Simulation summary

HSE06+BSE gives Ac₂H₂SeTe (space group #164) (at the lattice parameters of Ac₂SeTeF₂) a refractive index at 589 nm with excitons of 2.955.
HSE06+BSE gives Pb₂Zr₃O₈ (lead zirconium oxide) (space group #12) a refractive index at 589 nm with excitons of 2.340.
HSE06+BSE gives B2 MgO (under an applied pressure of 12 GPa) a refractive index at 589 nm with excitons of 1.914. Experimentally, MgO (Fm-3m) at ambient pressure has a refractive index of 1.74 (mean index).
HSE06+BSE predicts that ScBiO3 (space group Cc) (+1.5% uniaxial strain along [001]) has a refractive index at 589 nm with excitons of 2.548.
HSE06+BSE predicts that Ta₂O₅ (tantalum oxide) (space group #51) has a refractive index at 589 nm with excitons of 2.410. Experiment gives Ta2O5 (phase not stated) a refractive index of 2.24 (single crystal, at 514.5 nm).
HSE06+BSE gives LaHO2 (space group P21/m) a refractive index at 589 nm with excitons of 2.005. In experiments on LaHO2 (P21/m), the refractive index is 1.798 (at 589 nm).
HSE06+BSE gives C₃Ge₂InNSi (space group #6) a refractive index at 589 nm with excitons of 2.810.
HSE06+BSE gives MgAl2Se4 (space group I-42m) a refractive index at 589 nm with excitons of 2.583.
G0W0+BSE gives La2Sn2O7 (space group Fd-3m) (+3% uniaxial strain along [110]) a refractive index at 589 nm with excitons of 2.077.
HSE06+BSE predicts that La₃Y₂ScO₉ (lanthanum yttrium scandium oxide) (space group #156) has a refractive index at 589 nm with excitons of 2.185.
HSE06+BSE predicts that fluorite-type O₂Sn has a refractive index at 589 nm with excitons of 2.366. Experiment gives O2Sn (tetragonal, P42/mnm) a refractive index of 1.996 (at 589 nm).
G0W0+BSE predicts that InOBr (space group Pmmn) (on the lattice of TlOBr) has a refractive index at 589 nm with excitons of 2.131.
HSE06+BSE predicts that MgSnAs2O8 (space group C2/m) (on the lattice of MgSnP2O8) has a refractive index at 589 nm with excitons of 1.867.
HSE06+BSE gives BaSr₃S₄ (barium strontium sulfide) (space group #123) a refractive index at 589 nm with excitons of 2.406.
HSE06+BSE gives Ag₄F₂S (space group #139) a refractive index at 589 nm with excitons of 2.439.
HSE06+BSE predicts that corundum-type Ga₂O₃ (+0.75% [0001]/[112̄0] shear strain) has a refractive index at 589 nm with excitons of 2.088. Measurements on Ga2O3 (R-3c) find a refractive index of 2.01 (film, 269 nm, at 633 nm, spectroscopic ellipsometry).
HSE06+BSE predicts that Cd3SiS2F6 (space group P-3m1) has a refractive index at 589 nm with excitons of 2.064.
G0W0+BSE gives Ba₃GeO₅ (space group #215) a refractive index at 589 nm with excitons of 1.895. Experimentally, Ba3GeO5 (tetragonal) has a refractive index of 1.9 (at 589 nm, least principal value).
HSE06+BSE gives La₃LuSc₂O₉ (lanthanum lutetium scandium oxide) (space group #156) (-3% equibiaxial strain in (0001)) a refractive index at 589 nm with excitons of 2.185.
HSE06+BSE predicts that pyrite-type N₂Si (-1.2% equibiaxial strain in (001)) has a refractive index at 589 nm with excitons of 2.292.
HSE06+BSE predicts that AsBCaO₅ (space group #152) has a refractive index at 589 nm with excitons of 1.780.
HSE06+BSE gives A-type Lu₂O₃ a refractive index at 589 nm with excitons of 2.178. In the lab, Lu2O3 (Ia-3) shows a refractive index of 1.91 (polycrystal, at 1060 nm, prism method).
HSE06+BSE predicts that OII-HfO₂ (biaxially strained by +3% in the (001) plane, cell otherwise fixed) has a refractive index at 589 nm with excitons of 2.357. As measured, unstrained HfO2 (phase not stated) has a refractive index of 1.95 (infrared).
HSE06+BSE predicts that ilmenite-type GeO₃Zn (+2.25% [0001]/[11̄00] shear strain) has a refractive index at 589 nm with excitons of 1.990.